Calculated properties

Crystal & Space group & Case & Functional & Remark & Electron affinity [eV] & experimental value \\
\hline
F2 O6 P2 Zr1 & - & neutral fluorine vacancy defect in a sheet, 33 atoms per supercell & TASK & doubtful & 3.4 & - \\
As1 Cu1 F5 & C2/c & nanosheet, 1 monolayer & HSEsol & not the ground state & 6.0 & - \\
CsO & Cmce & (110) surface, 8.0 Å film & GGA-PBEsol & - & 0.9 & - \\
Mg3 S2 Se1 (010) surface & Cc & 12.2 Å thick & HISS & - & 2.9 & - \\
M-yttrium tantalate (110) surface & - & 9.5 Å thick & r2SCAN+rVV10 & - & 1.1 & - \\
SnSe & P21/m & sheet, 2 layers & HISS & doubtful: the cells may differ in a second way, such as a distortion that only some of them made, so their differences needn't come from the stated change & 3.4 & SnSe (orthorhombic (GeS-type, Pnma)): electron affinity 4.03 eV ((100) face, photoemission plus optical absorption) \\
CrOCl & Pmmn & sheet, 1 layer & LDA+U & - & 5.4 & - \\
CdSnWO₆ (cadmium tin tungsten oxide) & P4₂nm & (100) surface, 9.7 Å thick & r2SCAN+rVV10 & - & 5.2 & - \\